NbGa15Bi8P8 (C2) by HSE -> calculated band-gap energy 0.86 eV
wolframite-type manganese molybdate, neutral oxygen-site vacancy (V_O) by r²SCAN -> vacancy-induced Δμ_tot 0.01 μB
C5H4O2N4 (P-1) by HSE -> calculated band-gap energy 3.16 eV
ordered GaAs0.75P0.25 (P-43m) by r2SCAN+rVV10 -> enthalpy of formation -0.45 eV atom⁻¹
Ho2Co2SnC (Immm) by r²SCAN (remark: 4f moments left out) -> net spin moment 0.00 Bohr magnetons per atom
Sc3Te2Se2 (C2/m), (001) slab by r²SCAN (remark: on (001), N next to Sc, H to Sc and Te) -> r2SCAN activation energy for dissociation of adsorbed NH3 1.94 eV, ΔE‡_diss from NH3(g) (r²SCAN) 0.69 eV, r2SCAN final-state (FS) energy of NH3 split into neighbouring adsorbates 0.55 eV, NH3 dissociation TS energy (r2SCAN) 0.688 eV
TiNb3Sn2C2 (P3m1), (01-11) surface by r²SCAN -> E_surf 1.73 J m-2
low-temperature tetragonal La2NiO4 by r²SCAN -> atomic volume 13.6 Å^3/atom; vs experimental value: volume 13.51 Å³/atom (diffraction)
CsCl-type ruthenium monosilicide, (210) slab by r2SCAN+rVV10 -> E_surf 2.35 J m-2
PrIrI (P-3m1) by r2SCAN+rVV10 -> G-modulus 17 GPa, Young's modulus 45 GPa
orthorhombic Ca3Mn2O7 (Cmc21) by r2SCAN+U+rVV10 -> crystal density 4.31 g/cc, energy relative to competing phases 0 meV/atom
Tl4PbSe3 (I4/mcm) by HSE06 with spin-orbit coupling -> SOC-induced band gap narrowing (HSE06) 0.07 eV
Ti3MoB4 (Amm2) by r²SCAN -> atomic volume 10.4 Å^3/atom
Mg2CdS3 (Fdd2) by r2SCAN+rVV10 -> crystal density 3.06 g/cc, energy relative to competing phases 39 meV/atom, cohesive energy of the solid 3.72 eV atom⁻¹
ordered Mg0.2Hg0.4Cd0.4Se (I-4m2), beryllium interstitial (Be_i) by a hydrogen-like model (on r2SCAN+rVV10's band mass) (remark: a hydrogen-like estimate) -> E_C − E_D 0.01 eV, deepest defect level measured from the nearest band edge 0.03 eV
Na3Ca2BiO6 (Fddd), (010) surface by r²SCAN -> ionization potential (semilocal DFT) 5.18 eV, depth of the conduction band minimum below the vacuum level in semilocal DFT 2.88 eV
Li10Mg4O9 (P42/nmc) by r²SCAN -> B_0 99 GPa
Sr4Ni3O9 (P321) by r²SCAN -> atomic volume 12.5 Å^3/atom
ScZrRu2 (Fm-3m) by r²SCAN -> net spin moment 0.00 Bohr magnetons per atom
Hf4SiC2 (Cmcm) by r²SCAN -> enthalpy of formation -0.91 eV atom⁻¹
olivine-type Mg2SiS4 (Pnma) by r2SCAN+rVV10 -> atomic volume 19.8 Å^3/atom
MgMnO3 ilmenite by HSE -> enthalpy of formation -2.17 eV atom⁻¹
defect chalcopyrite manganese thiogallate by r2SCAN+rVV10 -> enthalpy of formation -0.92 eV atom⁻¹
NiAs-type cobalt arsenide by r²SCAN -> calculated band-gap energy 0.00 eV; vs experimental value: CoAs (Pnma): band gap 0 eV (metallic, no gap)
SrBe3O4 (P-62c), neutral O vacancy by r²SCAN -> vacancy-induced Δμ_tot 0.00 μB
ordered Ba0.5Ca0.5Sn (Cmcm) by r²SCAN -> B_0 35 GPa
Li4MnNb2WO12 (P1) by r²SCAN -> crystal density 5.33 g/cc, energy relative to competing phases 45 meV/atom, cohesive energy of the solid 5.73 eV atom⁻¹
CsBSe3 (P21/c) by r2SCAN, without spin-orbit coupling, over all directions -> electron effective mass m* 2.37 m0
low tridymite (silicon dioxide) (Cc), nitrogen interstitial (N_i) by r²SCAN -> ΔM_tot of the cell on adding one N atom 1 μB
La2Pd2O7 (Fd-3m) by r²SCAN -> G-modulus 78 GPa, Young's modulus 203 GPa
CuInW2O8 (C2/c) by r²SCAN -> net spin moment 0.00 Bohr magnetons per atom
Mg8Cd16OSe15S8 (P1) by HSEsol -> calculated band gap including spin-orbit coupling 2.07 eV, crystal density 4.72 g/cc, energy relative to competing phases 86 meV/atom